DFT results

## hexagonal MnNi (P6̄m2)
HSE06 results
remark: not the ground state; doubtful
computed bandgap energy: 0.0 eV
observed: MnNi (L1_0, P4/mmm): band gap = 0 eV (a metal, no gap)

## cubic MnCo₂Ge (Fm3̄m)
PET-OMat-S (machine-learned potential) results
remark: without LO-TO splitting
ω_max(Γ): 265 1/cm

## cubic NbV₂ (Fd3̄m)
SevenNet-l3i5 (machine-learned potential) results
bulk elastic modulus: 197 GPa

## monoclinic ScTeSe (Cm)
LDA results
computed bandgap energy: 0.0 eV

## Pb3HgS2Se2 (R3m)
HISS results
average volume per atom: 27 Å³/atom

## monoclinic MgCdHgZnS₄ (Pm)
PBEsol results
remark: without LO-TO splitting
ω_max(Γ): 350 1/cm

## rock salt ZrN
r2SCAN+SOC results
D(E) averaged from about 0.2 eV below to about 0.2 eV above EF: 0.322 states/eV per atom
mean Fermi speed: 10.43 10⁵ m/s
ħω_p (directional average): 8.879 eV
direction-averaged resistivity scaling figure of merit (ρ0λ): 6.708 10⁻¹⁶ Ω m²
observed: ZrN (Fm-3m): plasma energy = 8.08 eV (film, Drude-Lorentz fit to a published dielectric function)

## HfS2 (R-3m)
LDA results
average volume per atom: 21 Å³/atom

## orthorhombic Mg₄YSc₃Ir₂ (Amm2), (010) biaxial strain, ε = -0.75%
PET-OMAD-S (machine-learned potential) results
lowest zone-center optical phonon frequency (negative if imaginary): 97.43 1/cm

## 2H-SnS₂, -2% [11̄00] uniaxial strain
r2SCAN+D3(BJ) results
lowest zone-center optical phonon frequency (negative if imaginary): 205.4 1/cm
Tr(κL)/3 at 300 K: 12.51 W m-1 K-1
in-plane (⊥ c) lattice thermal conductivity at 300 K: 17.52 W m-1 K-1
c-axis lattice thermal conductivity at 300 K: 2.488 W m-1 K-1
direction-averaged lattice contribution to the thermal conductivity at 300 K with every element isotopically pure: 12.81 W m-1 K-1
observed: SnS2 (P-3m1): thermal conductivity = 3.45 W/(m K) (nanostructure, 16 nm, in the basal plane, 295 K, microfabricated thermoelectric measurement platform)

## monoclinic SnGe₂SSeTe (Cm)
MACE-MPA-0 (machine-learned potential) results
bulk elastic modulus: 20 GPa

## rhombohedral CaBi₂ZrO₆ (R3̄)
r2SCAN results
cell parameter a: 6.056 Å
c: 14.46 Å
density: 6.996 g/cc
average nearest-neighbor distance: 2.178 Å

## Ga2Al2P3N (R3m)
mBEEF results
average volume per atom: 18 Å³/atom

## monoclinic BaSrPtBr (P2₁/m)
r2SCAN results
lowest zone-center optical phonon frequency (negative if imaginary): 42.43 1/cm

## CaIr2SiP (I4mm)
HISS results
lowest zone-center optical phonon frequency (negative if imaginary): 114.8 1/cm

## TiV2Ga3 (Cmmm), +2.4% uniaxial strain along [010]
MS-PBEl results
average volume per atom: 15 Å³/atom

## rhombohedral ordered BaGa₀.₅Al₀.₅ (R3m), +4.5% biaxial strain parallel to (0001), zero out-of-plane strain
PBEsol results
lowest zone-center optical phonon frequency (negative if imaginary): 38.32 1/cm

## tetragonal NbPt₄ (I4/m)
LDA results
average volume per atom: 15 Å³/atom

## hexagonal Mg₃Zr (P6̄m2)
PBEsol results
average volume per atom: 22 Å³/atom

## CaPb4Se4S (I4/m)
HSE06 results
remark: doubtful: it includes the strain energy of another functional's geometry
ΔE_mix vs. I4/m CaPb₄S₅ and I4/m CaPb₄Se₅: 3.106 meV per atom

## monoclinic HfSnSe₂Te₂ (C2/m), (100) biaxial strain, ε = -1%
rVV10 results
D(E) averaged from about 0.2 eV below to about 0.2 eV above EF: 0.470 states/eV per atom
E_strained − E_unstrained: 1.304 meV per atom
average in-plane stress (tensile positive): -0.650 GPa

## monoclinic Cd₂Sn₂P₃Sb (C2), +4.5% biaxial strain parallel to (010), zero out-of-plane strain
MGGAC results
computed minimum direct band gap: 0.718 eV

## rhombohedral SrGeF₆ (R3̄)
HSEsol+SOC results
average volume per atom: 17 Å³/atom

## Ga2AlBAs4 (P3m1)
PBEsol results
average volume per atom: 20 Å³/atom

## orthorhombic Hf₂ZrTiN₂ (Amm2)
LDA results
remark: doubtful: it includes the strain energy of another functional's geometry
ΔHf: -1.5 eV per atom

## monoclinic Li₂MgGeS₂Se₂ (C2)
MS-PBEl results
remark: doubtful
average electron effective mass: 0.58 m_e

## monoclinic TaMo₃CN (Cm)
OFR2 results
remark: doubtful: it includes the strain energy of another functional's geometry
ΔHf: -0.3 eV per atom

## SnPt3O8 (C2/m)
LDA results
average volume per atom: 11 Å³/atom

## tetragonal TiCr₃Al₂ (P4/mmm)
r2SCAN results
remark: doubtful
bulk elastic modulus: 123 GPa

## orthorhombic MnInSi (Pmmm)
PET-OMat-S (machine-learned potential) results
average volume per atom: 18 Å³/atom

## Mg2CdO3 (I4/mmm)
PBEsol results
lowest zone-center optical phonon frequency (negative if imaginary): 131.9 1/cm
Tr(κL)/3 at 300 K: 5.805 W m-1 K-1
in-plane (⊥ c) lattice thermal conductivity at 300 K: 6.913 W m-1 K-1
direction-averaged lattice contribution to the thermal conductivity at 300 K with every element isotopically pure: 5.876 W m-1 K-1

## trigonal Hf₂Ti₃NbN₆ (P3̄m1)
PBEsol results
single-crystal elastic constant C33: 476.4 GPa
single-crystal elastic constant C44: 214.5 GPa
Poisson's ratio (Hill): 0.251
longitudinal wave speed cL in a polycrystal: 7.542 km s⁻¹
isotropic aggregate VS: 4.347 km s⁻¹
Debye temperature from elastic constants: 661.9 K